{"formula": "monoclinic Pb₇S₅Te₂", "sg": "C2/m", "case": "-1.5% uniaxial strain along [010]", "xc": "GGA-PBEsol", "lattice constant a [Å]": 14.32, "cell parameter along the b axis [Å]": 4.224, "length of lattice vector c [Å]": 12.85, "density [g/cm^3]": 8.011, "mean nearest-neighbour distance [Å]": 2.965, "min. S–1NN distance [Å]": 2.916}
{"formula": "ZrTiO4", "sg": "P-4m2", "case": "at 2.5 GPa", "xc": "PET-OMat-S (machine-learned potential)", "min. optical phonon freq. at Γ (imag. as negative) [cm⁻¹]": -139.4}
{"formula": "orthorhombic In₂GaAl₂Sb₅", "sg": "Imm2", "xc": "mBJ", "computed bandgap [eV]": 1.02}
{"formula": "orthorhombic ordered W₀.₇₅Mo₀.₂₅Se₂", "sg": "Pmm2", "case": "+1.2% uniaxial strain along [010]", "xc": "GFN1-xTB (tight binding)", "average electron effective mass [mₑ]": 0.70}
{"formula": "Mg2Pb", "sg": "Fm-3m", "case": "at 8 GPa", "xc": "GGA-PBE", "electronic density of states near the Fermi level (within about 0.2 eV) [states/eV per atom]": 0.071}
{"formula": "wurtzite CdTe", "sg": "P63mc", "experiment": "CdTe (zincblende, F-43m): formation enthalpy = -0.518 eV/atom", "xc": "PET-MAD-S 1.6 (machine-learned potential)", "formation energy per atom [eV atom⁻¹]": -0.58}
{"formula": "tetragonal Pb₂SnHgTe₄", "sg": "P4/mmm", "case": "+4.5% biaxial strain in the (110) plane, other dimensions held", "xc": "GGA-PBEsol", "mean nearest-neighbour distance [Å]": 3.142, "min. Hg–1NN distance [Å]": 3.139, "longest Hg–neighbour distance in the first coordination sphere [Å]": 3.463}
{"formula": "vanadium diselenide", "case": "freestanding sheet", "xc": "WC", "remark": "doubtful", "magnetic moment per atom [μB per atom]": 0.18}
{"formula": "Al2PAs", "sg": "R3m", "case": "+1% uniaxial strain along [0001], other dimensions held", "xc": "GW (G0W0 from PBE)", "computed minimum direct band gap [eV]": 2.960}
{"formula": "L12 FePt₃", "experiment": "ordered moment = 3.3 μB (for Fe)", "xc": "r²SCAN", "remark": "not the ground state", "electronic density of states near the Fermi level (within about 0.2 eV) [states/eV per atom]": 0.742, "average Fermi velocity [10⁵ m/s]": 4.237, "spin polarization P close to the Fermi level [%]": -23.79, "largest atomic spin magnetic moment [Bohr magnetons]": 3.527}
{"formula": "hexagonal LiCaSn", "sg": "P6₃/mmc", "xc": "PET-OMAD-S (machine-learned potential)", "volume per atom [Å³/atom]": 25.4}
{"formula": "tetragonal cupric oxide", "sg": "P4₂/mmc", "xc": "PBE+D3(BJ)", "compression modulus [GPa]": 153}
{"formula": "CdBe5Sb4", "sg": "P-42m", "xc": "BLYP", "remark": "doubtful: it includes the strain energy of another functional's geometry", "formation energy per atom [eV atom⁻¹]": 0.60}
{"formula": "monoclinic ordered Zr₀.₂₅Ti₁.₇₅N", "sg": "Cm", "case": "+2% biaxial strain in the (001) plane, other dimensions held", "xc": "GGA-PBEsol", "mean nearest-neighbour distance [Å]": 2.093, "min. Zr–1NN distance [Å]": 2.202, "longest Zr–neighbour distance in the first coordination sphere [Å]": 2.209}
{"formula": "V4CN3", "sg": "Pm-3m", "xc": "SCAN", "formation energy per atom [eV atom⁻¹]": -0.99}
{"formula": "trigonal Mg₄GeSnO₈", "sg": "P3m1", "xc": "MACE-MPA-0 (machine-learned potential)", "formation energy per atom [eV atom⁻¹]": -2.32}
{"formula": "ZrTe2", "sg": "Cmc21", "experiment": "ZrTe2 (P-3m1): formation enthalpy = -294.1 kJ/mol, or -1.016 eV/atom (powder, 298.15 K, fluorine combustion calorimetry)", "xc": "PBE+D3(BJ)", "formation energy per atom [eV atom⁻¹]": -0.87}
{"formula": "orthorhombic ordered W₀.₂₅Mo₀.₇₅Te₂", "sg": "Imm2", "case": "+2% biaxial strain in the (010) plane", "xc": "rev-vdW-DF2", "harmonic mean of the directional hole effective masses [mₑ]": 1.251, "strain energy Es [meV atom⁻¹]": 8.996, "average in-plane stress (tensile positive) [GPa]": 2.833}
{"formula": "R-niobium pentoxide", "case": "+1% uniaxial strain along [100]", "experiment": "Nb2O5 (α): electron mass = 4 m_e (oxygen-deficient, n-type, Seebeck effect)", "xc": "PW91", "average electron effective mass [mₑ]": 0.66}
{"formula": "B4Si", "sg": "R-3m", "xc": "r2SCAN+SOC", "electronic density of states near the Fermi level (within about 0.4 eV) [states/eV per atom]": 0.060}
{"formula": "rhombohedral InMnF₃", "sg": "R3m", "xc": "LAK", "magnetic moment per atom [μB per atom]": 1.00}
{"formula": "hexagonal ordered CaS₀.₅Se₀.₅", "sg": "P6̄m2", "xc": "HSE06@PBE", "computed bandgap [eV]": 3.64}
{"formula": "rhombohedral Pb₂HfTiO₆", "sg": "R3m", "xc": "r²SCAN", "average electron effective mass [mₑ]": 1.23}
{"formula": "GaAsP₂", "case": "freestanding sheet, +1.5% uniaxial strain along a shortest lattice vector, other dimensions held", "xc": "GGA-PBEsol", "strain energy Es [meV atom⁻¹]": 1.788, "in-plane uniaxial stress (+ tensile, − compressive) [N/m]": 1.118}